Pb4Te3S (Pm-3m, No. 221)
functional: DFT-PBEsol
remark: doubtful: the cell and its end members may not have kept one structure
energy of mixing ΔE_mix (reference states: PbTe and PbS, both in space group Fm-3m): 58.81 meV atom⁻¹

PbSnSe2 (R-3m, No. 166), In-for-Pb substitution (In_Pb), on 1 of 7 sublattice sites
functional: HSE03
remark: doubtful
total magnetic moment per cell: 0.008 μB
maximum atom-resolved spin moment: 0.000 μB

TaN, slab cut parallel to the (10-10) plane, ~8 Å thick, outermost Ta replaced by Mo
functional: DFT-PBEsol
calculated energy gap: 0.00 eV

AgCuI2 (P3m1, No. 156)
functional: DFT-HSE06
calculated largest energy gap near the Fermi level: 2.537 eV
calculated electronic gap between occupied and empty levels: 2.537 eV

SnSi5C4Ge2 (P3m1, No. 156)
functional: DFT-PBE
electronic DOS in a window of about ±0.4 eV centered on the Fermi energy: 0.158 states/eV per atom

orthorhombic BaH2(100), film 16.6 angstroms in thickness
functional: DFT-r2SCAN
surface energy γ: 0.43 J/m2

Bi2OS2, ultrathin sheet
functional: DFT-r2SCAN
calculated largest energy gap near the Fermi level: 1.180 eV
calculated electronic gap between occupied and empty levels: 1.180 eV

MnNi2Si, slab cut parallel to the (110) plane, ~8 Å thick, outermost Mn replaced by Be
functional: DFT-PBE
electronic DOS in a window of about ±0.2 eV centered on the Fermi energy: 0.547 states/eV per atom
spin polarization near EF: -15.48 %
maximum atom-resolved spin moment: 3.265 μB

GeSi3 (P-6m2), In substituting for Si (next to 1 Ge and 3 Si), 1 in 24
functional: DFT (LDA)
calculated electronic gap between occupied and empty levels: 0.000 eV

LiNO3 (R-3c, No. 167)
functional: DFT-PBE
formation energy from the elements: -0.98 eV/atom
experimental value: formation enthalpy -1.001 eV/atom (298 K)

β-Ge3N4(0001) (P6_3/m, No. 176), film 6.2 angstroms in thickness
functional: DFT-PBEsol
mean nearest-neighbour (NN) spacing: 1.783 Å
film thickness t from the outermost nuclear positions: 5.259 Å
shortest interatomic distance: 1.732 Å

SiC(100) (Pmma, No. 51), film 9.0 angstroms in thickness
functional: DFT-PBEsol
ionization potential: 4.38 eV
experimental value: SiC (phase not stated): ionisation energy 6.46 eV (p-type; sum of electron affinity and band gap)

Co2PdNi (Pmmm, No. 47)
functional: DFT-r2SCAN
electronic DOS in a window of about ±0.2 eV centered on the Fermi energy: 0.833 states/eV per atom
average Fermi velocity: 3.370 10⁵ m/s
spin polarization near EF: -70.05 %
maximum atom-resolved spin moment: 2.000 μB

Pb2ZrTiO6 (I4mm, No. 107)
functional: DFT-PBEsol
mean clamped-ion dielectric constant: 6.531
static refractive index n(0) averaged over directions: 2.556
optical anisotropy Δn (ne − no): -0.075
experimental value: PbZr0.5Ti0.5O3 (alloy, P4mm): refractive index 2.54 (film, ellipsometry at 633 nm); PbZr0.5Ti0.5O3 (perovskite, P4mm): electronic permittivity 5.64 (film, spectroscopic ellipsometry)

Pd (Fm-3m, No. 225)
functional: DFT-PBE
volume per atom: 15.3 Å³/atom
experimental value: volume 14.75 Å³/atom (diffraction)

ilmenite (TiFeO3)
functional: DFT-PBEsol
electronic DOS in a window of about ±0.4 eV centered on the Fermi energy: 0.405 states/eV per atom
spin polarization near EF: -99.71 %
maximum atom-resolved spin moment: 3.509 μB
experimental value: ordered moment 4 μB (ilmenite, for Fe)